Task: estimate the r²SCAN+D3(BJ) result for C2H6O2 (P212121).
Answer: calculated direct gap Eg,dir 6.277 eV

Q: What does DSH give for the magnesium mercury zinc selenide MgHgZnSe3 (No. 186) (under an applied pressure of 6 GPa)?
A: The calculated direct gap Eg,dir is 1.744 eV.

Q: What does PET-OMAD-S (machine-learned potential) give for Hf2Nb7C6 (P1)?
A: The atomic volume is 13.1 Å³ per atom.

Experimentally, Lu3NbO7 (alloy, Fm-3m) has a band gap of 3.8 eV (absorption edge in optical transmission).
Task: estimate the HLE16 result for the lutetium niobium oxide Lu3NbO7 (No. 63).
Answer: calculated VBM–CBM gap 2.70 eV

Task: estimate the DFT-r2SCAN result for scheelite-type rubidium perrhenate (+3% equibiaxial strain in (100), other strain components zero) (remark: without LO-TO splitting).
Answer: ω_max(Γ) 995 cm-1

Task: estimate the PET-MAD-S 1.6 (machine-learned potential) result for the titanium zirconium carbide Ti4ZrC4 (No. 87).
Answer: elastic modulus C44 109.3 GPa, ν_VRH 0.225, polycrystalline longitudinal sound velocity 8.246 km/s, polycrystalline transverse sound velocity 4.911 km/s and Debye temperature from elastic constants 706.5 K

Task: estimate the DFT-PBEsol result for α-Ta2C (P-3m1).
Answer: elastic modulus C33 523.9 GPa, elastic modulus C44 138.2 GPa, ν_VRH 0.267, polycrystalline longitudinal sound velocity 5.577 km/s, polycrystalline transverse sound velocity 3.145 km/s and Debye temperature from elastic constants 436.0 K

Q: What does rMS-RPBEl give for the calcium platinum antimonide CaPtSb2 (No. 129)?
A: The electronic DOS in a window of about ±0.2 eV centered on the Fermi energy is 0.418 states/eV per atom.

Q: What does DFT-PBEsol give for the Hf-Ru-Sn compound HfRu6Sn (No. 123)?
A: The electronic DOS in a window of about ±0.2 eV centered on the Fermi energy is 1.345 states/eV per atom.

Q: What does DFT-PBEsol give for the lithium lanthanum selenide LiLaSe2 (No. 166)?
A: The Debye temperature from elastic constants is 229.4 K.

Task: estimate the revTPSS result for La5CoSn (P4/mmm) (-1.2% biaxial strain in the (001) plane).
Answer: electronic DOS in a window of about ±0.2 eV centered on the Fermi energy 1.208 states/eV per atom, E(ε) − E(0) 2.400 meV/atom and mean in-plane stress (negative in compression) -1.006 GPa

Q: What does DFT-r2SCAN give for the manganese nickel bismuth sulfide MnNi2Bi3S6 (No. 12) (remark: doubtful: it includes the strain energy of another functional's geometry)?
A: The ΔEf is -0.39 eV per atom.

Task: estimate the DFT-HSE06 result for the cobalt germanide Co7Ge (No. 225).
Answer: electronic DOS in a window of about ±0.2 eV centered on the Fermi energy 0.282 states/eV per atom, spin polarization ratio near the Fermi energy 1.05 % and largest on-site spin moment 1.785 μ_B

Task: estimate the PET-OMat-S (machine-learned potential) result for CoNi3Cu4 (P-4m2) (remark: without LO-TO splitting).
Answer: ω_max(Γ) 275 cm-1

Q: What does vdW-DF-cx give for RbCaCl3 (P4/mbm)?
A: The calculated direct gap Eg,dir is 5.509 eV.

Task: estimate the MACE-MPA-0 (machine-learned potential) result for the bismuth ruthenium aluminum oxide Bi2RuAlO6 (No. 148).
Answer: wavenumber of the lowest-lying optical phonon at the Brillouin zone centre (negative if imaginary) 87.36 cm-1

Q: What does DFT-r2SCAN give for the Zr-Ti-Au-Ag compound ZrTi7Au2Ag2 (No. 107)?
A: The lattice constant a is 4.273 Å, the c is 23.11 Å, the D_calc is 8.153 g cm⁻³, the mean nearest-neighbor separation is 2.837 Å, the shortest center-to-vertex distance in the Zr coordination polyhedron is 2.930 Å and the longest Zr bond length in the first coordination shell is 3.023 Å.

Task: estimate the DFT-PBEsol result for AlC2GeMo4 (No. 187).
Answer: wavenumber of the lowest-lying optical phonon at the Brillouin zone centre (negative if imaginary) 76.55 cm-1

In the lab, unstrained BiOBr (P4/nmm) shows an optical gap of 2.84 eV (Tauc plot).
Q: What does rev-vdW-DF2 give for tetragonal bismuth oxybromide ((001)-plane biaxial strain: -3%)?
A: The calculated VBM–CBM gap is 2.42 eV.

Task: estimate the DFT-HSE06 result for PtSbSe (No. 31).
Answer: electronic DOS in a window of about ±0.2 eV centered on the Fermi energy 0.405 states/eV per atom

Q: What does HSE06+D3 give for the zirconium platinum sulfide Zr2PtS6 (No. 162) ((0001)-plane biaxial strain: +1%)?
A: The strong-absorption onset (α = 10 μm⁻¹) is 2.370 eV, the reflectivity R(λ = 589 nm) is 30.77 %, the refractive index at a wavelength of 589 nm is 3.491, the imaginary part of the refractive index at 589 nm is 0.008, the refractive index at a wavelength of 193 nm is 1.998 and the imaginary part of the refractive index at 193 nm is 1.762.

Task: estimate the MS-B86bl result for the Zr-Ti-Ag compound ZrTiAg8 (No. 12).
Answer: atomic volume 17.5 Å³ per atom

Q: What does DFT-PBEsol give for the magnesium zinc mercury selenide Mg2ZnHgSe4 (No. 8) (uniaxial strain ∥ [100]: +2%, transverse dimensions constant)?
A: The calculated VBM–CBM gap is 0.88 eV.

Experimentally, C4H8N3O4P (P1) has a = 4.562, b = 6.474, c = 6.593 Å (single crystal, 293 K, single-crystal X-ray diffraction, on the paper's own axes).
Q: What does HSE06+D3 give for C4H8N3O4P (No. 1)?
A: The lattice constant a is 4.535 Å, the b lattice parameter is 6.426 Å, the c is 6.576 Å, the D_calc is 1.696 g cm⁻³, the mean nearest-neighbor separation is 1.156 Å and the shortest center-to-vertex distance in the P coordination polyhedron is 1.394 Å.

Task: estimate the rev-vdW-DF2 result for AgCrP2S6 (silver chromium thiophosphate) (No. 13) (uniaxially strained by +2.4% along [001]) (remark: not the ground state).
Answer: me* 1.50 m_0

Task: estimate the TASK result for Al4Ga2P3Sb3 (No. 115) ((001)-plane biaxial strain: -2.4%).
Answer: mh* (harmonic average over directions) 0.244 m_0

Task: estimate the DFT-PBEsol result for the Hf-Ti-Mo compound Hf4TiMo (No. 38).
Answer: electronic DOS in a window of about ±0.2 eV centered on the Fermi energy 1.235 states/eV per atom

Task: estimate the MACE-MPA-0 (machine-learned potential) result for Fe4Ni3Pt2 (Imm2) (remark: without LO-TO splitting).
Answer: ω_max(Γ) 245 cm-1

Q: What does BEEF-vdW give for Mg2S3Sc2Te2 (No. 164)?
A: The calculated VBM–CBM gap is 1.81 eV.

Q: What does DFT-PBEsol give for the zinc aluminum tin nitride ZnAl2SnN4 (No. 6)?
A: The atomic volume is 11.9 Å³ per atom.

Task: estimate the SevenNet-l3i5 (machine-learned potential) result for the V-Rh compound VRh7 (No. 187).
Answer: bulk elastic modulus 255 GPa

Q: What does DFT-PBEsol give for the lithium vanadium telluride Li3VTe4 (No. 215)?
A: The mh* (harmonic average over directions) is 1.054 m_0, the elastic modulus C11 is 18.68 GPa, the elastic modulus C12 is 2.32 GPa and the elastic modulus C44 is -0.05 GPa.